First-principles data

* orthorhombic Sr2Cr2F10·H2O in Cmce: hybrid DFT (HSE06) calculated least direct gap 5.23 eV
* triclinic C8H11N3O4Zn in P-1: r²SCAN+rVV10 calculated least direct gap 3.29 eV
* tetragonal BaGe2As2 in P42mc: hybrid DFT (HSE06) calculated least direct gap 0.89 eV, calculated band gap with spin-orbit coupling 0.70 eV
* NaCr2PaO8 in I-4m2: hybrid DFT (HSE06) calculated least direct gap 2.42 eV, calculated band gap with spin-orbit coupling 2.40 eV
* Ca7SBr12 in R-3: r²SCAN+rVV10 calculated least direct gap 4.77 eV
* tetragonal Cs2NiF5 in P4/mmm: r²SCAN+U calculated least direct gap 1.93 eV
* orthorhombic Ba2Al6O11 in Pnnm: hybrid DFT (HSE06) calculated least direct gap 5.99 eV, calculated band gap with spin-orbit coupling 5.97 eV
* orthorhombic SrPb2CdF8 in Pmmm: hybrid DFT (HSE06) calculated least direct gap 5.11 eV, calculated band gap with spin-orbit coupling 4.86 eV, calculated least direct gap with spin-orbit coupling 4.90 eV
* monoclinic TlPdF4 in C2/c: hybrid DFT (HSE06) calculated least direct gap 1.86 eV
* rhombohedral Na3Pa3UN8 in R-3m: hybrid DFT (HSE06) calculated least direct gap 3.25 eV, calculated band gap with spin-orbit coupling 2.68 eV, calculated least direct gap with spin-orbit coupling 2.71 eV
* rhombohedral Na2Nb4O11 in R-3c: DFT (r2SCAN) calculated least direct gap 3.36 eV; vs measured: Na2Nb4O11 (C2/c): band gap 3.6 eV (powder)
* cubic Li6HgI8 in Fm-3m: r²SCAN+rVV10 calculated least direct gap 1.31 eV, calculated band gap with spin-orbit coupling 1.21 eV
* orthorhombic chromium orthophosphate (CrPO4) in Pnma: hybrid DFT (HSE06) calculated least direct gap 4.06 eV
* rhombohedral Li3Al3SiO8 in R-3m: hybrid DFT (HSE06) calculated least direct gap 8.47 eV, calculated band gap with spin-orbit coupling 8.26 eV
* Rb2VCl5 in Fmm2: r²SCAN+U+rVV10 calculated least direct gap 1.64 eV
* monoclinic Cs4ZnO3 in P21/c: hybrid DFT (HSE06) calculated least direct gap 3.36 eV, calculated band gap with spin-orbit coupling 3.24 eV